Simulation summary

1. MoW2Ta2 in Fmm2, ε_[001] = -1.6%, uniaxial: DFT-PBEsol volume per atom 16 Å³/atom
2. Hg2Cd2S3Se in Cm: SevenNet-l3i5 (machine-learned potential) (remark: without LO-TO splitting) top zone-centre optical mode 262 cm⁻¹
3. Hg4Sb in R-3m, at 4.5 gigapascals: DFT-PBEsol electronic density of states near the Fermi level (within about 0.2 eV) 0.358 states/eV per atom
4. SiGe in P21/m, +2.4% equibiaxial strain in (001): Tersoff (force field) (remark: without LO-TO splitting) top zone-centre optical mode 497 cm⁻¹ [measured: Si0.5Ge0.5 (diamond-type random alloy, Fd-3m): highest zone-centre phonon = 490 cm⁻¹ (film, 300 K, Raman scattering)]
5. GaInNAs in P3m1: DFT-PBE (remark: without LO-TO splitting) top zone-centre optical mode 468 cm⁻¹
6. PtNi3Al4 in P4/mmm: TPSS electronic density of states near the Fermi level (within about 0.2 eV) 0.401 states/eV per atom
7. Cs2MnSn3O9 in P63/mmc: PBE+U largest atomic spin magnetic moment 3.150 μB
8. MgMn3Se4 in P-4m2: DFT-PBEsol (remark: doubtful) me* 1.77 m₀